First-principles data

[r2SCAN] RuPd2NiGe2 (P-4m2), +0.5% uniaxial strain along [001] (remark: without LO-TO splitting): highest phonon wavenumber at q = 0 (without LO–TO splitting) = 280 cm^-1
[PBEsol] zinc-blende ZnS (F-43m, cubic), +1% uniaxial strain along [001] (remark: without LO-TO splitting): highest phonon wavenumber at q = 0 (without LO–TO splitting) = 280 cm^-1; vs experiment: unstrained ZnS (F-43m): highest zone-centre phonon = 277 cm⁻¹ (Raman scattering at room temperature)